Simulation summary

DFT (LDA) gives NaLiTa2O6 [R3] (remark: doubtful: it includes the strain energy of another functional's geometry) a formation energy of -2.94 eV atom⁻¹.
DFT-PBEsol gives monoclinic MgZn₂O₃ [Cm] a formation energy of -1.90 eV atom⁻¹.
MACE-MPA-0 (machine-learned potential) gives YLuAl2O6 [R3] a formation energy of -3.31 eV atom⁻¹.
DFT (LDA) gives Mo3Al3SiGe2 [C2] (remark: doubtful: it includes the strain energy of another functional's geometry) a formation energy of -0.36 eV atom⁻¹.
PBE+D3(BJ) predicts that monoclinic YTaCl₈ [P2] has a formation energy of -1.77 eV atom⁻¹.
DFT-PBEsol predicts that TiCo [Pm-3m] has a formation energy of -0.41 eV atom⁻¹. Experimentally, TiCo (Pm-3m) has a formation enthalpy of -82.6 kJ/mol (298 K, direct synthesis calorimetry).
DFT-r2SCAN gives Cs3Sr2PbCl9 [P-3m1] a formation energy of -2.34 eV atom⁻¹.
DFT-r2SCAN predicts that orthorhombic TaW [Cmmm] (remark: doubtful: it includes the strain energy of another functional's geometry) has a formation energy of -0.04 eV atom⁻¹.
RPBE+D3 gives InTe [R3m] a formation energy of -0.39 eV atom⁻¹. As measured, InTe (I4/mcm) has a formation enthalpy of -71.2 kJ/mol (298.15 K, direct synthesis in a calorimetric bomb).
PET-OMat-S (machine-learned potential) gives tetragonal SrCa₂AsBr₃ [P4/mmm] a formation energy of -1.87 eV atom⁻¹.
WC gives LuSiGeNbO8 [I-4m2] (remark: doubtful: it includes the strain energy of another functional's geometry) a formation energy of -2.63 eV atom⁻¹.
PW91 predicts that monoclinic Mg₂SnGeN₄ [Pc] (remark: doubtful: it includes the strain energy of another functional's geometry) has a formation energy of -0.46 eV atom⁻¹.
rVV10 gives a freestanding sheet of hexagonal InGaSSe [P6₃mc] (layer count 1) (remark: doubtful: it includes the strain energy of another functional's geometry) a formation energy of -0.47 eV atom⁻¹.
PET-MAD-S 1.6+D3(BJ) (machine-learned potential) predicts that a freestanding sheet of monoclinic ZrPtS₂Se₂ [Pm] (layer count 1) has a formation energy of -0.93 eV atom⁻¹.
DFT-PBEsol gives monoclinic CdZnW₂O₈ [P2] a formation energy of -1.94 eV atom⁻¹.
DFT-r2SCAN predicts that tetragonal Mg₂CdZnO₄ [P4/mmm] (remark: doubtful: it includes the strain energy of another functional's geometry) has a formation energy of -2.09 eV atom⁻¹.
DFT-r2SCAN gives CaPbTi2O6 [Pmm2] (remark: doubtful: it includes the strain energy of another functional's geometry) a formation energy of -3.01 eV atom⁻¹.
rVV10 gives a freestanding sheet of rhombohedral PbSnSe₂Te [R3m] (layer count 1) a formation energy of -0.18 eV atom⁻¹.
DFT-PBEsol predicts that orthorhombic ZrTi₃O₈ [Cmmm] has a formation energy of -3.21 eV atom⁻¹.
DFT-PBE predicts that a freestanding sheet of Sb₄Se₃S₃ (remark: doubtful: it includes the strain energy of another functional's geometry) has a formation energy of -0.18 eV atom⁻¹.
PBE+D3(BJ) predicts that a freestanding sheet of monoclinic ZrTiSn₂Se₈ [P2/m] (layer count 1) has a formation energy of -0.63 eV atom⁻¹.
DFT-PBEsol predicts that wurtzite gallium(III) phosphide (remark: doubtful: it includes the strain energy of another functional's geometry) has a formation energy of -0.37 eV atom⁻¹. When GaP (F-43m) is measured, the formation enthalpy is -103.2 kJ/mol (298 K, tin solution calorimetry).
PET-OMAD-S (machine-learned potential) gives NbMoS4 [C2/m] (remark: doubtful: it includes the strain energy of another functional's geometry) a formation energy of -1.06 eV atom⁻¹.
DFT-r2SCAN gives orthorhombic Na₂GeS₃ [Cmc2₁] a formation energy of -0.99 eV atom⁻¹.